Computed values

When an Al2CTe(11-20) slab (space group R3m, No. 160) (t_film = 5.4 Å) is calculated with WC (remark: doubtful: the gap is so narrow that the bands may be crossed or inverted), the calculated minimum direct energy gap is 0.096 eV. When ZrSiC2 (space group P6_3mc, No. 186) is calculated with PBE0@PBE, the calculated minimum direct energy gap is 2.259 eV. In experiments on CdCl2 (R-3m), the band gap is 6.4 eV (single crystal, near-normal-incidence reflectance). We ran r2SCAN on CdCl2 (space group R-3m) and found that its calculated minimum direct energy gap is 4.332 eV. We ran PBE0 on a SnSi5(11-20) slab (space group P3m1, No. 156) (hydrogen-terminated film, 4.0 Å thick) and found that its calculated minimum direct energy gap is 3.450 eV.